When BaCaHf2O6 (space group P4/mmm) is calculated with PBE0@PBE, the calculated electronic band gap is 6.11 eV.
When CdCl₂ (space group R-3m, no. 166) (+1.5% axial strain along [1-100] at fixed cross-section) is calculated with rev-vdW-DF2, the calculated electronic band gap is 3.21 eV. Experiment gives unstrained CdCl2 (R-3m) a band gap of 6.4 eV (single crystal, near-normal-incidence reflectance).